Within r²SCAN, the niobium lead boride Nb15PbB16 (space group Cmm2, orthorhombic) is found to have an atomic volume of 11.6 A^3/atom.

The (112) surface of Hf2Ge (space group I4/mcm) was studied in r2SCAN+rVV10, where its vacuum work function equals 3.74 eV.

Ga2Si2O7 (space group P2_1/c, monoclinic) was studied in r2SCAN+rVV10 (remark: with most of the surface rearranged), where its degree of elongation of the equilibrium particle shape equals 1.14, its flatness of the Wulff construction equals 1.22, its Wulff area fraction of the main facet family equals 35 %, its area-averaged γ of the equilibrium crystal shape (ECS) equals 1.18 J/m2, its formation energy of a 5 nm nanoparticle equals -2.506 eV per atom and its sphericity Ψ of the equilibrium particle shape equals 0.882.

CeB2C2 (space group P4/mbm) was studied in r²SCAN (remark: the magnetic order is undecided), where its net spin moment equals 0.00 μB/atom.

the potassium zinc fluoride K3Zn2F7 (space group I4/mmm, tetragonal) was studied in r2SCAN+rVV10, where its formation energy equals -2.90 eV per atom.

Within r2SCAN+D4, ZnSb2Te4 (space group R-3m, rhombohedral) is found to have a net spin moment of 0.00 μB/atom.

Within r²SCAN, the (010) surface of NaLuTi2O6 (space group Pmn21) is found to have a valence band maximum below the vacuum level of 6.89 eV.

gadolinium scandate (GdScO3) (space group Ibca, orthorhombic) was studied in r²SCAN, where its theoretical energy gap equals 4.02 eV.

Within r2SCAN+rVV10, Ca2BiFeS5 (space group Pnma) is found to have a formation energy of -1.26 eV per atom.

Within r²SCAN, the (10-2) surface of Ni3PdGe4 (space group P21/m) (no spin) is found to have a vacuum work function of 4.92 eV.

Li6Ni9(PO4)8 (space group P-1, triclinic) was studied in r2SCAN+U, where its theoretical energy gap equals 2.41 eV.

Within RPA, on RPBE's structures, a (0001)-oriented surface of Y-Pd-Al compound YPd2Al (space group P6_3/mmc, hexagonal) is found to have an E_ads(H) from the RPA of -0.56 eV.

Within r²SCAN, the thallium nickel sulfide TlNi3S3 (space group P6_3/m, hexagonal) is found to have an elastic shear modulus of 12 GPa and a Young's modulus E of 33 GPa.

Mg2GeSiN4 (120) (space group Pmn2_1, orthorhombic) was studied in r²SCAN, where its surface energy per unit area equals 1.74 J/m2.

Cu9Al27As17NSe18 (space group Pmm2, orthorhombic) was studied in r2SCANh, where its formation energy equals -0.73 eV per atom.

Within r²SCAN, Y3P2S (space group Immm, orthorhombic) is found to have a theoretical energy gap of 0.00 eV.

the strontium nickel hydride Sr2NiH5 (space group I4mm, tetragonal) was studied in r2SCAN+rVV10, where its compression modulus equals 48 GPa.

Within r²SCAN, Ruddlesden-Popper Sr3Cr2O7 is found to have a compression modulus of 159 GPa.

A (110)-oriented surface of copper zinc indium selenide CuZn2InSe4 (space group I-42m, tetragonal) was studied in r2SCAN+rVV10, where its surface energy per unit area equals 0.56 J/m2.

the dysprosium tin sulfide Dy2SnS5 (space group Pbam, orthorhombic) was studied in r²SCAN (remark: 4f moments left out), where its net spin moment equals 0.00 μB/atom.

Within BEEF-vdW, on RPBE's structures, a (210)-oriented surface of manganese cobalt phosphide MnCoP (space group Pnma, orthorhombic) is found to have a ΔE_ads of O* (DFT, BEEF-vdW) of 0.05 eV.

Within r²SCAN, the lithium bismuth oxide Li5BiO5 (space group C2/m, monoclinic) is found to have a net spin moment of 0.00 μB/atom.

Within r2SCAN+rVV10, the (101) surface of SmRhBi (space group Pnma) is found to have a vacuum work function of 4.35 eV.

Within r2SCAN+rVV10, Cu2GeTe2S (space group Cc) is found to have a net spin moment of 0.00 μB/atom.

A (312)-oriented surface of La-Ru-Ga compound La5Ru3Ga2 (space group I2_13, cubic) was studied in r²SCAN, where its surface energy per unit area equals 1.01 J/m2.

the La-In compound LaIn5 (space group Cmmm, orthorhombic) was studied in r2SCAN+rVV10, where its elastic shear modulus equals 19 GPa and its Young's modulus E equals 51 GPa.

A neutral Cd vacancy in CdInSbTe (space group R3m, rhombohedral) (Cd-rich growth conditions) was studied in r2SCAN+rVV10, where its formation energy E_f equals 2.04 eV.

MgPt2 (space group I41/amd) was studied in r²SCAN, where its formation energy equals -0.72 eV per atom.

NbPt2Zn (space group I4/mmm) was studied in r²SCAN, where its elastic shear modulus equals 59 GPa and its Young's modulus E equals 164 GPa.

NaTl7Sn8P8S32 (space group P1) was studied in HSEsol, where its formation energy equals -0.46 eV per atom.

Experiment gives RhSb3 (Im-3) a formation enthalpy of -135.2 kJ/mol (powder, high-temperature direct synthesis calorimetry). skutterudite rhodium triantimonide was studied in OFR2, where its formation energy equals -0.41 eV per atom.

Within r2SCAN+rVV10, a (10-17)-oriented surface of scandium magnesium oxide Sc2MgO (space group R-3m, rhombohedral) is found to have a surface energy per unit area of 1.34 J/m2.